We ran LDA on C1 Ge1 Si2 (P-4m2) and found that its bulk modulus B<sub>0</sub> is 130 GPa. When Co2FeGa (Fm-3m) is measured, a = 5.751 Å (powder X-ray diffraction). When Heusler Co<sub>2</sub>FeGa is calculated with PBEsol, the crystal density is 9.034 g/cm^3, the avg. NN distance r<sub>NN</sub> is 2.440 angstrom, the a-axis length is 5.636 angstrom and the average distance from the Fe site to its 8 nearest neighbors is 2.440 angstrom. When HfZrO4 (Pc) (+2.4% uniaxial strain along [010], other dimensions held) is calculated with SCAN (remark: doubtful), the effective mass of electrons is 1.91 m_0. We ran revPBE on Ga3PAs2 (Imm2) and found that its theoretical smallest valence-to-conduction band gap at the same k-point is 1.002 eV. When Ca2 Cr2 O5 (Pbam) (+2% biaxial strain in the (001) plane) is calculated with r²SCAN (remark: not the ground state), the maximum atom-resolved spin moment is 2.304 μ_B and the direction-averaged in-plane stress σ<sub>ip</sub> (positive for tension) is 3.831 GPa. Measurements on GaS (phase not stated) find a band gap of 2.5 eV (indirect, bulk). When gallium(II) sulfide (P6<sub>3</sub>/mmc) (started as NiAs type) is calculated with PBEsol+D3(BJ)+SOC, the theoretical E<sub>gap</sub> is 0.00 eV. When Cd1 O6 Pt1 Sr3 (R-3c) is calculated with PBEsol (remark: doubtful: it includes the strain energy of another functional's geometry), the formation energy is -2.03 eV/atom. In the lab, MgTe (P63mc) at ambient pressure shows a volume of 32.42 Å³/atom (diffraction). We ran PET-OMAD-S (machine-learned potential) on magnesium telluride (P6<sub>3</sub>/mmc) (at 8 GPa) and found that its V/N is 26.8 A^3/atom. We ran LDA+U on a two-dimensional (2D) nanosheet of Cr1 Mo1 O6 (+1% biaxial strain in its plane) and found that its effective mass of electrons is 0.82 m_0. Experimentally, AlSb (F-43m) has a highest zone-centre phonon of 319 cm⁻¹ (infrared reststrahlen reflectivity). We ran MACE-MPA-0 (machine-learned potential) on zincblende aluminum antimonide (remark: without LO-TO splitting) and found that its ω<sub>max</sub>(Γ) is 275 cm⁻¹. We ran SevenNet-l3i5 (machine-learned potential) on RuW7 (Im-3m) and found that its bulk modulus B<sub>0</sub> is 322 GPa. As measured, unstrained GeO2 (rutile, P42/mnm) has an optical gap of 5.35 eV (direct-allowed transition). When germanium dioxide (C222<sub>1</sub>) (+2% biaxial strain in the (001) plane, other dimensions held) is calculated with HSE06@PBE, the theoretical smallest valence-to-conduction band gap at the same k-point is 5.298 eV. When tungsten trisulfide (P4/nmm) is calculated with PET-MAD-S 1.6 (machine-learned potential) (remark: without LO-TO splitting), the ω<sub>max</sub>(Γ) is 539 cm⁻¹. We ran SevenNet-0 (machine-learned potential) on Fe1 Ni6 Pt1 (P4/mmm) and found that its c<sub>44</sub> is 91.60 GPa, its Poisson's ratio from the Hill-averaged bulk and shear moduli is 0.376, its longitudinal wave velocity of the polycrystalline aggregate is 5.152 km s⁻¹, its transverse elastic wave velocity in the polycrystal is 2.300 km s⁻¹ and its θ<sub>D</sub> from the mean sound velocity is 341.9 K. We ran SevenNet-l3i5 (machine-learned potential) on Ba2 Mn1 O6 Ti1 (Fm-3m) (remark: not the ground state) and found that its V/N is 12.9 A^3/atom. We ran PBE on Ag1 Li1 Na6 S4 (C2/m) and found that its effective mass of electrons is 0.35 m_0. When Cd5 Se2 Te3 (R-3m) is calculated with PBE, the V/N is 26.9 A^3/atom. When Co2 Cu3 (R-3m) is calculated with MACE-MPA-0 (machine-learned potential), the softest optical mode frequency at q = 0 (negative if unstable) is 71.50 cm⁻¹. When O7 Pb3 Zr2 (I4/mmm) (at 3 GPa) is calculated with HSE06, the theoretical E<sub>gap</sub> is 3.04 eV. When CuZnS2 (Pmc21) (-2.25% uniaxial strain along [100], other dimensions held) is calculated with PET-OMAD-S (machine-learned potential), the ΔE vs. the undeformed cell is 2.965 meV/atom and the tension-positive uniaxial stress is -2.326 GPa. When Al1 Fe1 La2 O6 (P4/mmm) is calculated with PBE, the total magnetic moment per atom is 0.25 μB per atom. When Al1 Au1 O2 (R-3m) (at 3 GPa) is calculated with PBEsol (remark: doubtful), the mean density of states in a window of roughly ±0.2 eV centred on E<sub>F</sub> is 0.053 states/eV per atom. When Cd1 Mg1 Se2 (R3m) is calculated with LDA, the theoretical smallest valence-to-conduction band gap at the same k-point is 1.222 eV. Measurements on WO3 (P21/c) find a band gap of 2.7 eV. We ran GW (G0W0@PBE) on WO3 (P4/nmm) and found that its theoretical E<sub>gap</sub> is 1.12 eV. We ran SevenNet-l3i5 (machine-learned potential) on Ge1 Si1 V1 (Fdd2) and found that its formation energy is -0.30 eV/atom. When InCuO (Aem2) (-0.5% uniaxial strain along [100]) is calculated with r²SCAN, the mean density of states in a window of roughly ±0.4 eV centred on E<sub>F</sub> is 0.162 states/eV per atom. Experimentally, unstrained TaNO (P21/c) has a highest zone-centre phonon of 835 cm⁻¹ (powder, Raman at ambient conditions). We ran PBE on β-TaNO (-3.6% uniaxial strain along [001], other dimensions held) (remark: without LO-TO splitting) and found that its ω<sub>max</sub>(Γ) is 849 cm⁻¹. When bismuth oxyselenide (I4/mmm) (-1.6% uniaxial strain along [001]) is calculated with HSE06@PBE, the theoretical smallest valence-to-conduction band gap at the same k-point is 2.199 eV. When Cd7 Pd3 (Im-3m) is calculated with r²SCAN, the crystal density is 8.739 g/cm^3, the avg. NN distance r<sub>NN</sub> is 2.768 angstrom, the a-axis length is 9.438 angstrom and the d<sub>avg</sub> (Cd site to first-shell neighbours) is 2.863 angstrom. We ran PBEsol on Ti2VTa2C5 (R-3m) and found that its c<sub>33</sub> is 553.6 GPa, its c<sub>44</sub> is 236.5 GPa, its Poisson's ratio from the Hill-averaged bulk and shear moduli is 0.211, its longitudinal wave velocity of the polycrystalline aggregate is 7.992 km s⁻¹, its transverse elastic wave velocity in the polycrystal is 4.836 km s⁻¹ and its θ<sub>D</sub> from the mean sound velocity is 736.2 K. When HfPtS4 (P2/m) (+1.6% biaxial strain in the (100) plane) is calculated with PET-OMat-S+D3(BJ) (machine-learned potential), the V/N is 20.2 A^3/atom. We ran PBEsol on Co2 Nb1 Pt1 (P4/mmm) (+2% uniaxial strain along [110]) and found that its total magnetic moment per atom is 0.18 μB per atom.